Benchmark for luberoite (Pt5Se4)

Volume. Calculations give 18 Å³/atom with DFT-LDA, 18.58 Å³/atom with r2SCANh, 18.37 Å³/atom with DFT (PBEsol), 18.51 Å³/atom with PBE0, 18.49 Å³/atom with r2SCAN+D3, 18.33 Å³/atom with MS2, 21.52 Å³/atom with vdW-DF2, 18.85 Å³/atom with PET-MAD (a learned potential that was trained on r2SCAN), at its own relaxed structure and not DFT's, 19.19 Å³/atom with DFT (PBE), 19.68 Å³/atom with B3LYP, 19.59 Å³/atom with GFN1-xTB (tight binding), 17.77 Å³/atom with HSE06+D3, 18.78 Å³/atom with r2SCAN meta-GGA and 18.31 Å³/atom with r2SCAN0. Measurements give 18.35 Å³/atom (diffraction).

Formation energy. Calculations give -0.322 eV/atom with DFT (PBEsol), -0.375 eV/atom with r2SCAN meta-GGA, -0.305 eV/atom with optB88-vdW, -0.363 eV/atom with LAK, -0.33 eV/atom with RPA, on the r2SCAN structure, -0.435 eV/atom with HSE06 hybrid DFT, -0.335 eV/atom with DFT-LDA, -0.31 eV/atom with vdW-DF2, -0.309 eV/atom with DFT (PBE), -0.291 eV/atom with PBE+D3, -0.311 eV/atom with MACE-MPA-0 (a learned potential that was trained on PBE), at its own relaxed structure and not DFT's, -0.349 eV/atom with r2SCAN, corrected for spin-orbit coupling, -0.334 eV/atom with r2SCAN-L and -0.2 eV/atom with revTPSS. Measurements give -58 kcal/mol, or -0.279 eV/atom (formation enthalpy, 298 K).

Density. Calculations give 12.69 g/cm³ with r2SCAN meta-GGA. Experiment gives 12.98 g/cm³ (X-ray density, X-ray diffraction) and 13.02 g/cm³ (luberoite, calculated from X-ray cell).